Computed values

Compound; Space group; Case; Functional; Remark; Result; expt.
cubic GeRu4Zr3; Im-3m; -; r²SCAN+D3(BJ); -; mean atomic volume 16.0 Å^3/atom; -
tetragonal CdPd2Ti; P4/mmm; -; GGA-PBEsol; -; mean atomic volume 16.1 Å^3/atom; -
tetragonal Au2PtZn; P4mm; -; PET-OMat-S (machine-learned potential); -; "elastic stiffness constant C44 36.80 GPa; Poisson's ratio (Voigt–Reuss–Hill average) 0.407; longitudinal wave velocity of the polycrystalline aggregate 3.321 km/s; shear sound speed (polycrystalline) 1.314 km/s; Debye temperature from elastic wave velocities 174.8 K"; -
tetragonal Hf2InMo; P4/mmm; -; SCAN; -; E_form -0.32 eV per atom; -
zinc blende BP; F-43m; +2% [110] uniaxial strain; optPBE-vdW; -; mean atomic volume 12.1 Å^3/atom; unstrained BP (F-43m): volume = 11.68 Å³/atom (diffraction)
rhombohedral CdTe4Zn3; R3m; uniaxial [11-20] strain of +4.5%, laterally clamped; GW (G₀W₀@r²SCAN); -; calculated Eg 1.89 eV; -
cubic Cr2Ti; Fd-3m; -; HSE12; without LO-TO splitting; maximum zone-center phonon frequency (no LO-TO splitting) 409 cm⁻¹; -
orthorhombic Fe6In5Pb; Immm; -; HISS; -; calculated Eg 0.00 eV; -
tetragonal BeOsPb; I4mm; -; PET-OMat-S (machine-learned potential); -; K0 105 GPa; -
cubic AuCs2I; Fm-3m; -; GGA-PBEsol; -; E_form -0.92 eV per atom; -
hexagonal Ag2Au3Ba; P6/mmm; -; SCAN; doubtful: it includes the strain energy of another functional's geometry; E_form -0.42 eV per atom; -
hexagonal S4TaW; P-6m2; -; BEEF-vdW; -; mean atomic volume 20.2 Å^3/atom; -
orthorhombic BiCa2InS5; Cmc21; -; GGA-PBEsol; -; static εr 31.2; -
FrLuSe2; P63/mmc; -; r²SCAN+SOC; -; mh* (harmonic average over directions) 0.490 m_e; -
tetragonal Ag2TiZn; I4/mmm; -; r²SCAN-L; -; "density of states within about 0.2 eV of the Fermi energy 0.535 states/eV per atom; avg. Fermi velocity vF 3.922 10⁵ m/s"; -
tetragonal AgAuSe4SiZn; I-4; -; PET-MAD-S 1.6+D3(BJ) (machine-learned potential); -; mean atomic volume 23.4 Å^3/atom; -